| formula | space group | case | experiment | method | remark | result |
|---|---|---|---|---|---|---|
| Cu2HgO4 | I41/a, #88 | - | - | r2SCAN meta-GGA | - | average volume per atom 11.1 Å3/atom |
| LaSe2 | P4/nmm, #129 | - | - | r2SCAN+rVV10 | - | ΔH_f -2.01 eV per atom |
| Ca2Pt3 | Immm | - | - | r2SCAN meta-GGA | - | r2SCAN square-wire resistivity ρ (w = 8 nm, T = 300 K) 20.6 μΩ-cm |
| Au3Cs8 | Pm-3m, #221 | - | - | r2SCAN meta-GGA | - | net spin moment 0.22 Bohr magnetons per atom |
| AcBe2Si2 | I4/mmm, #139 | - | - | r2SCAN meta-GGA | - | average volume per atom 17.2 Å3/atom |
| CsI3Ti | P63/mmc, #194 | - | - | r2SCAN+rVV10 | - | crystallographic density D_x 4.80 g/cc; energy relative to competing phases -38 meV per atom; E_coh 3.32 eV per atom |
| Ga2S3 | Cm, #8 | - | Ga2S3 (Cc): cohesive energy = 3.92 eV per atom (heats of formation); Ga2S3 (hexagonal): density = 3.7 g/cm³ | r2SCAN meta-GGA | - | crystallographic density D_x 3.50 g/cc; E_coh 3.67 eV per atom |
| anti-litharge CuI | - | - | CuI (F-43m): band gap = 2.9 eV (298 K, direct) | HSE06+D3 | - | calculated energy gap 2.87 eV |
| GaInLa6 | Pm, #6 | - | - | r2SCAN+rVV10 | - | crystallographic density D_x 6.57 g/cc; energy relative to competing phases 51 meV per atom; E_coh 4.22 eV per atom; DOS(E_F) 1.04 per eV per atom |
| Ba2ClP | R-3m, #166 | - | - | DD-r2SCANH with spin-orbit coupling | - | DD-r2SCANH minimum direct gap minus fundamental gap 0.00 eV |
| α-SnSe | Pnma | - | band gap = 0.9 eV (orthorhombic GeS type) | HSE06 hybrid DFT | - | calculated energy gap 1.04 eV |
| BiCdIO2 | I4mm, #107 | - | - | r2SCAN meta-GGA | or more | m_h* along the heaviest direction 50 mₑ |
| GeHKSi | P3m1, #156 | - | - | r2SCAN meta-GGA | - | average volume per atom 20.6 Å3/atom |
| InPt2Zr | Fm-3m, #225 | - | - | r2SCAN meta-GGA | - | ΔH_f -0.91 eV per atom |
| LiBeBO3 | P63/m | - | - | r2SCAN meta-GGA | - | ΔH_f -2.64 eV per atom |
| wurtsalt N2ZnZr | - | - | - | r2SCAN+rVV10 | - | crystallographic density D_x 6.29 g/cc; energy relative to competing phases -53 meV per atom; E_coh 5.49 eV per atom |
| Br3HgRb | R-3c, #167 | - | - | HSE06 hybrid DFT | - | calculated lowest direct bandgap 0.57 eV |
| delafossite CuCoO2 | R-3m | - | - | DD-r2SCANH with spin-orbit coupling | - | DD-r2SCANH minimum direct gap minus fundamental gap 0.76 eV |
| Cs3O6Te2Tl | Cm, #8 | - | - | HSE06 hybrid DFT | - | net spin moment 0.00 Bohr magnetons per atom |
| Al3Dy2La10Sn | Pm, #6 | - | - | anisotropic Eliashberg theory in r2SCAN | - | superconducting transition temperature from anisotropic Eliashberg theory with the r2SCAN functional 7.9 K |
| O4PtTi | Cmmm, #65 | temperature: 300, grain: 20 | - | Boltzmann equation in PET-MAD, on a structure that the potential relaxed and DFT didn't | - | relative coherence contribution to the lattice thermal conductivity at 300 K (BTE, machine-learned potential) 2 %; 4-phonon scattering normalised by total scattering for heat-transporting modes at 300 K (phonon Boltzmann equation, MLFF) 6 %; phonon MFP at 50% of cumulative κ_L at 300 K from the Boltzmann transport equation with an MLIP 57.6 nm; κ_l,avg (grain size 20 nm, 300 K, MLIP-BTE) 8.74 W/m-K |
| BiAlO3 | Cmcm | - | - | HSE06 hybrid DFT | - | average volume per atom 12.7 Å3/atom |
| BrCr2ISe2 | Pmmm, #47 | - | - | r2SCAN+rVV10 | - | average volume per atom 24.6 Å3/atom |
| Br3Cd2Cl3Sr | P31m, #157 | - | - | the Bethe-Salpeter equation (on r2SCAN's bands) | - | lowest singlet exciton binding energy from the Bethe–Salpeter equation 0.601 eV; splitting between the lowest singlet and the lowest bright exciton 0.000 meV; total oscillator strength of the lowest bright exciton 1.49 per nm³; lowest bright exciton oscillator strength for optimally polarised light 2.2 per nm³; E(S_1) − E(T_1) 161.1 meV |
| CaGeP2S6 | P21, #4 | - | - | r2SCAN meta-GGA | - | static dielectric constant 14.4 |
| AlRu2Sb | Fm-3m, #225 | - | - | r2SCAN meta-GGA | - | net spin moment 0.00 Bohr magnetons per atom |
| AsNiSb | Cc, #9 | - | - | r2SCAN, of the electrons alone, at long wavelengths | - | optical refractive index 5.177; birefringence magnitude 0.326 |
| Ca2PdSiC6 | P-6m2 | - | - | r2SCAN, for the best-conducting or the mean polarisation | - | lowest plasmon excitation energy (polarization-averaged or polarized along the best-conducting direction) 19.29 eV |
| Br2FTa | C2/m, #12 | - | - | rev-vdW-DF2 | - | average volume per atom 23.6 Å3/atom |
| gamma-eucryptite (LiAlSiO4) | Pc | - | - | BSE on r2SCAN | - | linear dichroism in Li K-edge XAS 9.2 Mb; E_CBM − E_peak for the first Li K-edge XANES peak (BSE) 0.7 eV |
| Bi6NdSr | Fm-3m, #225 | - | - | PBEsol, quasi-harmonic to first order | - | average linear thermal expansion coefficient at 300 K (PBEsol) 21.5 10⁻⁶/K; average Grüneisen parameter at 300 K (PBEsol) 2.54 |
| O3TaTl | Pm-3m, #221 | - | - | r2SCAN meta-GGA | - | B_0 209 GPa |